orthorhombic Mn2MoC2 (space group Cmcm), (130) surface by r2SCAN -> surface energy σ 1.68 J m⁻²
monoclinic IrPdLa2O6 (space group C2/c) by r2SCAN -> mean atomic volume 13.5 Å³ per atom
CaSn(CO3)2 (space group P21) by r²SCAN+rVV10 -> mean atomic volume 12.9 Å³ per atom
monoclinic WScAs3 (space group C2/m) by r²SCAN+rVV10 -> ρ 7.46 g/cm^3, energy relative to the most stable decomposition products 345 meV atom⁻¹, cohesive energy per atom 4.71 eV atom⁻¹, electronic DOS g(EF) 0.36 per eV per atom
triclinic NiZn3Te5 (space group P1) by r²SCAN+rVV10 -> ρ 6.10 g/cm^3, energy relative to the most stable decomposition products 209 meV atom⁻¹, cohesive energy per atom 2.73 eV atom⁻¹, electronic DOS g(EF) 0.24 per eV per atom
V3B4 (space group Immm) by r²SCAN+DMFT at 600 K with a fixed double counting, paramagnetic -> PM-state E_gap (DMFT) 0.0 eV, correlation-induced mass enhancement calculated with DMFT 1.18, DMFT electronic specific heat coefficient per formula unit 7.0 mJ/(mol K²), instantaneous local moment from dynamical mean-field theory 1.75 μB, long-lived local magnetic moment (DMFT) 0.12 μB
BaTi3Ga5 (space group P63/mmc) by r2SCAN -> mean atomic volume 20.9 Å³ per atom
wurtzite AlN (space group P63mc) by r2SCAN -> net spin moment 0.00 Bohr magnetons per atom
trigonal In5Gd3O12 (space group P-3m1), pair: Gd In by a learned potential -> lowest two-atom swap energy from a machine-learned potential (MLIP-relaxed cells, no DFT relaxation) -0.35 eV, E(lowest other ordering) − E(crystal) from an ML potential (ML-relaxed cells without DFT relaxation, smallest cells only unless clearly negative in another) -1 meV atom⁻¹
monoclinic Ir2Ag2O5 (space group P21/c) by r2SCAN -> E_f -0.61 eV atom⁻¹
monoclinic Zn4Cd4CuNi3 (space group Pm) by r²SCAN+rVV10 -> E_f -0.11 eV atom⁻¹
triclinic NiGe2O5 (space group P-1) by HSE06 -> mean atomic volume 10.5 Å³ per atom
tetragonal Ni2CrV (space group I-4m2) by r2SCAN -> G 82 GPa, elastic modulus (E) 214 GPa
cubic ZnCo2Ti (space group Fm-3m) by r2SCAN -> mean atomic volume 12.2 Å³ per atom
trigonal FeVB2O6 (space group P312) by DFT (HSE06) -> Eg (HSE06 starting point for G₀W₀) 2.47 eV
hexagonal Ir3ScB2 (space group P6/mmm) by r2SCAN -> G 149 GPa, elastic modulus (E) 378 GPa
TaC2O6 (space group P-1) by r²SCAN+rVV10 -> calculated direct band gap 3.59 eV
monoclinic Mo2YN5 (space group P21/c) by r2SCAN -> mean atomic volume 14.1 Å³ per atom
MnGa2 (space group P4/mmm) by r2SCAN -> bulk modulus B0 78 GPa
tetragonal Ca8As5S (space group I-4) by r²SCAN+rVV10 -> G 28 GPa, elastic modulus (E) 72 GPa
orthorhombic MnZrYB6 (space group Pbam) by r2SCAN -> E_f -0.79 eV atom⁻¹
monoclinic RuGa2OS2 (space group Pc) by r²SCAN+rVV10 -> ρ 5.29 g/cm^3, energy relative to the most stable decomposition products 173 meV atom⁻¹, cohesive energy per atom 4.54 eV atom⁻¹
triclinic AlCu3O6 (space group P-1) by r2SCAN -> E_f -1.13 eV atom⁻¹
monoclinic NbSnBaN3 (space group C2) by r2SCAN -> E_f -0.89 eV atom⁻¹
orthorhombic Al2SrF8 (space group Cmmm) by r²SCAN+rVV10 -> E_f -3.98 eV atom⁻¹
tetragonal Os2Mn2O7 (space group I4122) by r²SCAN+U -> net magnetic moment per magnetic atom with unconstrained spin directions 0.00 μB
Sr7Sc6TiO18 (space group R-3), (11-20) surface by r2SCAN -> VBM depth below vacuum 5.41 eV
trigonal MoVTiSe5 (space group P-3) by r²SCAN+rVV10 -> ρ 5.85 g/cm^3, energy relative to the most stable decomposition products 32 meV atom⁻¹, cohesive energy per atom 4.69 eV atom⁻¹, electronic DOS g(EF) 0.20 per eV per atom
orthorhombic Cr5B (space group Cmcm) by r2SCAN -> net spin moment 0.00 Bohr magnetons per atom
Nb9O14 (space group P4mm) by r2SCAN -> ρ 6.12 g/cm^3, cohesive energy per atom 6.66 eV atom⁻¹, electronic DOS g(EF) 0.212 per eV per atom
tetragonal IrOsTi3 (space group P4mm) by PBEsol -> ρ 11.90 g/cm^3, energy relative to the most stable decomposition products 11 meV atom⁻¹, electronic DOS g(EF) 0.35 per eV per atom
monoclinic Ni2P2O7 (space group C2/m) by r²SCAN+U -> mean atomic volume 10.5 Å³ per atom; vs experiment: Ni2P2O7 (P21/c): volume = 10.68 Å³/atom (diffraction)